DFT-PBEsol run on NdNi4In (space group F-43m) finished: magnetic moment = 0.46 μB/atom
rigid-ion Morse (force field) run on ilmenite nickel titanium oxide, uniaxially strained by -1.5% along [0001] (remark: not the ground state; without LO-TO splitting) finished: highest zone-center phonon = 813 cm-1 [expt.: unstrained NiTiO3 (R-3): highest zone-centre phonon 705 cm⁻¹ (powder, Raman spectroscopy)]
HISS run on orthorhombic TaNb2Au6In3 (space group Cmmm, orthorhombic) finished: density of states within about 0.4 eV of the Fermi level = 0.317 states/eV per atom
DFT-r2SCAN run on monoclinic K2SnCl2I4 (space group C2/m, monoclinic) finished: lowest optical phonon at the zone centre (negative if imaginary) = -28.52 cm⁻¹
BEEF-vdW run on tetragonal Ba2SeH2 (space group I4/mmm, tetragonal) finished: elastic constant C33 = 57.94 GPa, elastic constant C44 = 10.40 GPa, Poisson's ratio (Hill average) = 0.289, longitudinal speed of sound in a polycrystal = 3.337 km/s, transverse speed of sound in a polycrystal = 1.817 km/s, elastic Debye temperature = 206.3 K
PET-OMAD-S (machine-learned potential) run on Sc4CS3 (space group I4/mmm) finished: shear modulus (Hill average) = 71.62 GPa, Young's modulus (Hill average) = 175.2 GPa, elastic constant C11 = 266.0 GPa, elastic constant C12 = 28.63 GPa, elastic constant C13 = 31.41 GPa, elastic constant C33 = 234.9 GPa
rSCAN run on Li2NaInCl6 (space group R3) finished: computed band gap = 4.31 eV
DFT-r2SCAN run on GeSi5 (space group P3m1) (remark: doubtful: two programs disagree under PBEsol) finished: lattice thermal conductivity along the c axis at 300 K = 54.07 W/(m K)